DFT results

tetragonal Ge1 Hf2 O6 (I4/mmm) | DFT (PBE) (remark: doubtful) | N(E) within ~0.2 eV of E_F 0.013 states/eV per atom
ilmenite NiTiO3 (R-3), +1.2% uniaxial strain along [1-100] | DFT (PBE) | total magnetic moment per atom 0.40 μB per atom [measured: unstrained NiTiO3 (R-3): saturation moment per atom = 0.446 μB (in a saturating field, 1.5 K, pulsed-field magnetisation)]
tetragonal AgCuS (silver copper sulfide) (P4/nmm) | DFT (PBEsol) | V/N 15.4 Å³ per atom [measured: AgCuS (Pmc21): volume = 17.58 Å³/atom (13 K, diffraction)]
trigonal Pb2 Se3 Sn1 (P-3m1) | SevenNet-0 (machine-learned potential) | V/N 29.3 Å³ per atom
InGaSb2 (P3m1) | MACE-MPA-0+D3(BJ) (machine-learned potential) (remark: without LO-TO splitting) | ω_max(Γ) 204 cm^-1
orthorhombic Ge1 O6 Pb1 Ti1 Zr1 (Pmm2) | DFT (PBEsol) | V/N 13.4 Å³ per atom
monoclinic B1 P2 Sc1 (Cm) | r²SCAN+D3(BJ)+SOC | N(E) within ~0.4 eV of E_F 0.194 states/eV per atom
MoSiC2 (P-4m2), +3% biaxial strain in the (001) plane, other dimensions held | DFT (PBEsol) | ⟨d_NN⟩ 1.976 Å | minimum first-shell distance around Mo 2.051 Å | longest center-to-vertex distance in the Mo coordination polyhedron 2.051 Å
Bi, sheet | DFT (r2SCAN) (remark: without LO-TO splitting) | ω_max(Γ) 146 cm^-1
rhombohedral Al1 B1 Sb2 (R3m) | DFT (PBE) | V/N 24.2 Å³ per atom
Tl3AsSe3 (R3m) | HSE06@PBE | computed lowest direct band-gap energy E_dir 1.226 eV [measured: band gap = 1.3 eV]
tetragonal Al2 Na1 Nb1 O6 (P4mm) | DFT (r2SCAN) (remark: doubtful: it includes the strain energy of another functional's geometry) | E_form -2.58 eV per atom